First-principles data

GeHf₃ (P1), neutral hafnium vacancy (next to 3 Ge and 10 Hf), 32-atom simulation cell, Hf-rich chemical potentials by r2SCAN → defect formation energy 3.12 eV
Cs2PbBrI3 (Immm), (001) surface, 9.5 Å film by HSE06 → theoretical band gap 2.45 eV
BaCu₂P₄ (010) (Fddd), d_slab = 12.6 Å by r²SCAN+SOC → density of states within about 0.2 eV of the Fermi level 0.108 states/eV per atom
CoNi₃Sc₄ (110) (P4/mmm), d_slab = 11.0 Å by BEEF-vdW → work function 3.80 eV
MoS₈TaW₂ (Cm) by HSE06+D3(BJ) → density of states within about 0.4 eV of the Fermi level 0.174 states/eV per atom
ordered Ba₀.₅Sr₁.₅SnO₄ (Amm2) by PBEsol → energy of formation -2.49 eV per atom
Ti2Pd2InGa (P-6m2), Zr substituting for Ti, 1 in 12 by PBEsol → substitution energy -0.28 eV
AsPt₃Y (100) (I4mm), d_slab = 10.0 Å by HISS (remark: doubtful: it includes the strain energy of another functional's geometry) → surface energy 1.56 J/m²
CoSnTi (100) (Pnma), d_slab = 12.4 Å by optPBE-vdW → work function 4.23 eV
S₃SeTaW (P1), substitutional chlorine impurity at the selenium site (next to 2 Ta and 1 W), 1 of 4 replaced by HISS → density of states within about 0.4 eV of the Fermi level 0.244 states/eV per atom
Ba₂O₅W (Pnma) by TPSSh → theoretical widest gap near the Fermi level 3.865 eV, theoretical gap between filled and empty levels 3.865 eV [experiment: band gap = 3.9 eV (powder, UV-vis diffuse reflectance)]
CdRbSe₂Tl (010) (C2/m), d_slab = 8.8 Å by HSE06 → electron affinity 1.96 eV
AgF₄Mg (001) (P2₁/c), d_slab = 13.5 Å by LDA → density of states within about 0.2 eV of the Fermi level 0.608 states/eV per atom
sodium nickel oxide (NaNiO₂) (Pmmn), (010) slab, d_slab = 9.0 Å by PBEsol → electron affinity 3.93 eV
orthorhombic cadmium stannate, neutral tin self-interstitial, 28-site supercell, all Δμ = 0 relative to the elemental phases by LDA (remark: doubtful: it includes the strain energy of another functional's geometry) → defect formation energy 4.12 eV
Co₂CrW (P4/mmm), neutral carbon in an interstitial position, 32-site supercell, all Δμ = 0 relative to the elemental phases by HSE06 (remark: doubtful: it includes the strain energy of another functional's geometry) → defect formation energy -0.37 eV
C₆MoSi₄Zr (Pmm2) by LDA → density of states within about 0.4 eV of the Fermi level 0.199 states/eV per atom
Sr2Ca2In2N (I41/amd), (110) surface, 5.5 Å film by HSE06 → work function 2.77 eV
fergusonite yttrium orthovanadate, substitutional tungsten impurity at the yttrium site, 1 of 4 replaced by PBEsol → substitution energy 7.16 eV
Ti5ZnSb2 (I4/mcm), (100) surface, 10.4 Å film by r²SCAN+SOC → density of states within about 0.2 eV of the Fermi level 1.038 states/eV per atom
CrO₂Sn (R-3m), neutral oxygen vacancy, 28-site supercell, all Δμ = 0 relative to the elemental phases by PBEsol → defect formation energy 4.07 eV
Ba₆IrPt (10-10) (R-3), d_slab = 11.0 Å by PBEsol → work function 2.38 eV
IrV₉ (010) (C2/m), d_slab = 8.4 Å by BEEF-vdW → density of states within about 0.2 eV of the Fermi level 1.249 states/eV per atom
GaGe₃Ti₂ (010) (Amm2), d_slab = 10.9 Å by r²SCAN+SOC (remark: doubtful: it includes the strain energy of another functional's geometry) → surface energy 1.84 J/m²
CaLa₂Ni₂ (100) (Cmmm), d_slab = 6.2 Å by r2SCAN → density of states within about 0.2 eV of the Fermi level 0.970 states/eV per atom
Fe3Co4NiB4 (Cmm2), Zn substituting for Fe (next to 4 B, 8 Co, 1 Fe and 2 Ni), 1 in 9 by HSE06 (remark: doubtful: it includes the strain energy of another functional's geometry) → substitution energy 1.18 eV
Al₆AsN₂P₃ (Cm), substitutional oxygen impurity at the nitrogen site (site 1 of 2), 1 of 6 replaced by HSE06 (remark: doubtful) → theoretical widest gap near the Fermi level 0.527 eV
silica (SiO₂) (P6₃22), substitutional rhenium impurity at the silicon site, 8.33% Re substitution by r2SCAN (remark: doubtful: differences from other cells or methods may come from unequal k-meshes, smearings or other settings) → largest spin moment on one atom 0.493 μB
lanthanum cobaltite (LaCoO₃) (Pnma), (001) slab, d_slab = 8.1 Å by HSE06 (remark: doubtful: it includes the strain energy of another functional's geometry) → surface energy 1.10 J/m²
tin disulfide (SnS₂) (R-3m), substitutional lutetium impurity at the tin site (site 1 of 2), 1 of 12 replaced by HLE17 → theoretical widest gap near the Fermi level 1.364 eV, theoretical gap between filled and empty levels 0.000 eV [experiment: undoped SnS2 (P-3m1): band gap = 2.31 eV]
CuInNi₂ (I-4m2) by r2SCAN → density of states within about 0.2 eV of the Fermi level 0.554 states/eV per atom, mean Fermi velocity 5.130 10⁵ m/s
ordered In₀.₅Ga₀.₃₇₅Al₀.₁₂₅N (Cmm2), substitutional carbon impurity at the nitrogen site (next to 3 Ga and 1 In), 1 of 16 replaced by r2SCAN → lattice constant a 6.716 Å, lattice constant b 6.674 Å, lattice constant c 9.503 Å, mean distance from the doped site to its 4 nearest neighbours 2.041 Å, change in volume per atom 0.707 %